How well do first-principles methods describe NaVTeO5 (P21/c)?

Volume: calculated: DFT-r2SCAN 13.84 Å³/atom | lab: 13.89 Å³/atom (293 K, diffraction)